DFT results

| compound | space group | system | lab value | functional | remark | top optical phonon [cm-1] |
|---|---|---|---|---|---|---|
| half-Heusler LiAlSi | - | - | - | r2SCAN | without LO-TO splitting | 373 |
| GaSbBP3 | P3m1, No. 156 | - | - | PET-OMat-S (machine-learned potential) | without LO-TO splitting | 632 |
| LiAg2Ge | Fm-3m | - | - | PBEsol | without LO-TO splitting | 327 |
| InBPSb | R3m, No. 160 | - | - | r2SCAN+rVV10 | without LO-TO splitting | 685 |
| β-Pd3Mg | Pm-3m | - | - | PBEsol | without LO-TO splitting | 268 |
| VWCS | R3m, No. 160 | - | - | PET-MAD-S 1.6 (machine-learned potential) | without LO-TO splitting | 675 |
| rock-salt TaC | Fm-3m | at 6 GPa | - | PET-OMAD-S (machine-learned potential) | without LO-TO splitting | 583 |
| rock-salt NbC | - | +2.4% strain along the [110] axis, no transverse cell relaxation | unstrained NbC (Fm-3m): zone-centre TO phonon 567 cm⁻¹ (zone-centre optical mode, TO and LO not distinguished) | MEAM (force field) | without LO-TO splitting | 538 |
| B2 MgAg | - | (001) in-plane biaxial strain of +1.5% | - | LDA | doubtful: the k-mesh, or the interpolation on it, may be too coarse; without LO-TO splitting | 221 |
| CdZn2S2Te | P3m1 | - | - | PBEsol | without LO-TO splitting | 319 |
| Nb3Sb | Pm-3n, No. 223 | - | highest zone-centre phonon 257 cm⁻¹ (single crystal, 283 K, Raman scattering) | PBEsol | without LO-TO splitting | 247 |
| wurtzite ZnS | P6_3mc, No. 186 | (0001) plane strained biaxially by +2.25%, remaining dimensions unchanged | unstrained ZnS (F-43m): highest zone-centre phonon 278 cm⁻¹ (at 16 K, by Raman scattering) | PBEsol | without LO-TO splitting | 323 |